Calculated properties

tetragonal SnGe$_{2}$O$_{4}$ (P4$_{2}$/mbc, no. 135); DFT (r2SCAN); theoretical minimum direct band gap with spin-orbit coupling: 2.08 eV
tetragonal Hg$_{2}$SiTe$_{4}$ (I-4, no. 82); r2SCAN+rVV10; theoretical minimum direct band gap with spin-orbit coupling: 0.64 eV
Tl3InGa2I6 (C2/m); r2SCAN+rVV10; theoretical minimum direct band gap with spin-orbit coupling: 1.51 eV
tetragonal LaBiCu$_{2}$O$_{2}$Se$_{2}$ (P4mm, no. 99); DFT (r2SCAN); theoretical minimum direct band gap with spin-orbit coupling: 0.26 eV
tetragonal NaHg$_{2}$TcO$_{4}$ (I-4m2, no. 119); r2SCAN+rVV10; theoretical minimum direct band gap with spin-orbit coupling: 1.76 eV
Sr2P7I (P213); r2SCAN+rVV10; theoretical minimum direct band gap with spin-orbit coupling: 2.34 eV
orthorhombic ordered KLi$_{2}$Sb$_{0.5}$P$_{0.5}$ (Pmm2, no. 25); DFT (r2SCAN); theoretical minimum direct band gap with spin-orbit coupling: 1.16 eV
monoclinic Cs$_{2}$TlF$_{5}$ (C2/m, no. 12); DFT (r2SCAN); theoretical minimum direct band gap with spin-orbit coupling: 3.82 eV
monoclinic K$_{2}$Ce$_{2}$SnSe$_{6}$ (C2/m, no. 12); r2SCAN+rVV10; theoretical minimum direct band gap with spin-orbit coupling: 0.41 eV
C14H12Cl4Sn (C2/c); r2SCAN+rVV10; theoretical minimum direct band gap with spin-orbit coupling: 3.36 eV
monoclinic K$_{2}$AuH$_{3}$ (C2/c, no. 15); DFT (r2SCAN); theoretical minimum direct band gap with spin-orbit coupling: 1.38 eV
monoclinic Ag$_{3}$PtRh$_{3}$O$_{8}$ (C2/m, no. 12); DFT (r2SCAN); theoretical minimum direct band gap with spin-orbit coupling: 1.00 eV
monoclinic Li$_{2}$Sn$_{2}$S$_{3}$ (C2/m, no. 12); DFT (r2SCAN); theoretical minimum direct band gap with spin-orbit coupling: 0.89 eV
monoclinic NaIrCl$_{4}$ (C2/m, no. 12); r2SCAN+rVV10; theoretical minimum direct band gap with spin-orbit coupling: 2.01 eV
CdIBr2 (P-1); r2SCAN+rVV10; theoretical minimum direct band gap with spin-orbit coupling: 0.96 eV
cubic RaSrInSbO$_{6}$ (F-43m, no. 216); DFT (r2SCAN); theoretical minimum direct band gap with spin-orbit coupling: 1.69 eV
Rb3Y3PtO8 (R-3m); DFT (r2SCAN); theoretical minimum direct band gap with spin-orbit coupling: 1.94 eV
SnP2H8Br6 (Fm-3m); r2SCAN+rVV10; theoretical minimum direct band gap with spin-orbit coupling: 1.58 eV
rhombohedral Na$_{2}$ZrPoO$_{6}$ (R-3, no. 148); DFT (r2SCAN); theoretical minimum direct band gap with spin-orbit coupling: 1.94 eV
monoclinic Ca$_{5}$Sn$_{2}$N$_{6}$ (C2/m, no. 12); DFT (r2SCAN); theoretical minimum direct band gap with spin-orbit coupling: 1.75 eV
orthorhombic AcSeCl (Pnma, no. 62); r2SCAN+rVV10; theoretical minimum direct band gap with spin-orbit coupling: 1.97 eV
Ti2Mn2RhIrGe2 (P-4m2); DFT (r2SCAN); theoretical minimum direct band gap with spin-orbit coupling: 0.40 eV
InSbBr4 (C2/c); r2SCAN+rVV10; theoretical minimum direct band gap with spin-orbit coupling: 1.83 eV
orthorhombic Rb$_{3}$IO$_{4}$ (Imm2, no. 44); DFT (r2SCAN); theoretical minimum direct band gap with spin-orbit coupling: 2.71 eV
tetragonal SrHfO$_{3}$ (P4mm, no. 99); DFT (r2SCAN); theoretical minimum direct band gap with spin-orbit coupling: 4.42 eV [observed: SrHfO3 (Pnma): band gap = 6.1 eV (film, spectroscopic ellipsometry)]
monoclinic Rb$_{2}$PbHg$_{2}$Te$_{4}$ (C2/m, no. 12); r2SCAN+rVV10; theoretical minimum direct band gap with spin-orbit coupling: 0.80 eV
monoclinic CsAlSnF$_{6}$ (Cm, no. 8); DFT (r2SCAN); theoretical minimum direct band gap with spin-orbit coupling: 5.47 eV
orthorhombic ZrGeTeSe$_{3}$ (Cmc2$_{1}$, no. 36); r2SCAN+rVV10; theoretical minimum direct band gap with spin-orbit coupling: 0.96 eV
OsO2F3 (P21/c); r2SCAN+rVV10; theoretical minimum direct band gap with spin-orbit coupling: 0.93 eV
monoclinic Pb$_{2}$TiF$_{8}$ (C2/m, no. 12); DFT (r2SCAN); theoretical minimum direct band gap with spin-orbit coupling: 3.50 eV
Y3WO6(BO3) (P63); DFT (r2SCAN); theoretical minimum direct band gap with spin-orbit coupling: 3.83 eV
K3Ca2SnCl9 (P-3m1); r2SCAN+rVV10; theoretical minimum direct band gap with spin-orbit coupling: 4.09 eV